Calculated properties

* cubic V6WGe in #200: optPBE-vdW density of states within about 0.4 eV of the Fermi level 0.954 states/eV per atom
* monoclinic ordered In0.6Ga0.4Te in #12: PBEsol density of states within about 0.4 eV of the Fermi level 0.419 states/eV per atom
* Sc2NiAl in Pmm2, neutral Sc vacancy (14-fold site), 32-atom cell, from the pure elements: r2SCAN+rVV10 formation energy 2.47 eV
* monoclinic Li2MoOF5 in #8, neutral missing F atom (site 2 of 3), periodic cell with 27 atoms: r2SCAN net spin moment of the cell 4 μB
* SrAlVO5 in C2/c, neutral V-on-Sr antisite, 32-atom cell, from the pure elements: r2SCAN formation energy 3.50 eV
* ScF3 in Pm-3m: r2SCAN bulk modulus 98 GPa [measured: bulk modulus 60 GPa (powder, high-pressure diffraction in silicone oil)]
* tetragonal Cu8Sn in #139, neutral missing Cu atom (next to 10 Cu and 2 Sn), periodic cell with 27 atoms: r2SCAN density of states within about 0.4 eV of the Fermi level 0.297 states/eV per atom
* tetragonal Ni5InTe in #123: r2SCAN lattice constant a 3.728 Å, lattice constant c 7.035 Å
* hexagonal CaAlAsO in #186, neutral Al self-interstitial, periodic cell with 32 atoms: HSE06 calculated widest gap near the Fermi level 1.724 eV, calculated gap between filled and empty levels 0.000 eV
* tetragonal CaMgBi(100) surface in #139, film 6.8 angstroms in thickness: r2SCAN+SOC (remark: doubtful) density of states within about 0.2 eV of the Fermi level 0.437 states/eV per atom
* HfRh6Al5 in C2/m, neutral Hf-on-Al antisite (site 2 of 3), 36-atom cell: r2SCAN mean outward shift of the defect site's first shell of neighbours 0.038 Å, largest shift of a host atom 0.109 Å
* TaMoReSe6 in Cm: HSE06+D3 calculated band gap 1.15 eV
* B2 VRu, Ti-for-vanadium substitution, 1 of 16 replaced: r2SCAN+rVV10 density of states within about 0.4 eV of the Fermi level 1.506 states/eV per atom
* monoclinic NbMoS2Se2 in #6, neutral missing S atom (site 3 of 4), 24-atom simulation cell, with respect to the elemental phases: rVV10 formation energy 3.45 eV
* rutile GeO2 in #136, Co-for-Ge substitution, 1 of 8 replaced: PBEsol net spin moment of the cell 1 μB, largest spin moment on one atom 0.663 μB
* tetragonal CaAg4P2(001) surface in #136, film 8.2 angstroms in thickness: r2SCAN work function 4.76 eV
* hexagonal CaZnGe in #194: HSE12 density of states within about 0.2 eV of the Fermi level 0.081 states/eV per atom
* MgNiAu6 in P4/mmm, Cu substituting for Ni, 1 in 4: PBEsol lattice constant a 5.675 Å, lattice constant c 4.014 Å, mean distance from the doped site to its 12 nearest neighbours 2.833 Å, change in volume per atom 0.221 %
* CoCu2Al4, (100)-oriented slab, film thickness ~12 Å, plane indexed on the ordered lattice, In replacing the outermost Al atoms: HSE06 density of states within about 0.2 eV of the Fermi level 0.330 states/eV per atom
* orthorhombic ordered Si0.5Ge0.3Sn0.2 in #44, neutral missing Ge atom (site 3 of 3), 30-atom simulation cell, with respect to the elemental phases: r2SCAN formation energy 3.48 eV
* rhombohedral Nb4W3(0001) surface in #166, film 19.4 angstroms in thickness: r2SCAN+SOC work function 4.12 eV
* tetragonal Rb4GaI5 in #79: LDA mean electron effective mass 0.65 electron masses
* tetragonal Au3Ag2 in #83, neutral Ag on the Au site (next to 8 Ag and 4 Au), in the gold-rich limit, using a cell of 30 atoms: SevenNet-l3i5 (machine-learned potential) formation energy 0.24 eV
* tetragonal ScZrN2 in #123: LDA calculated band gap 0.00 eV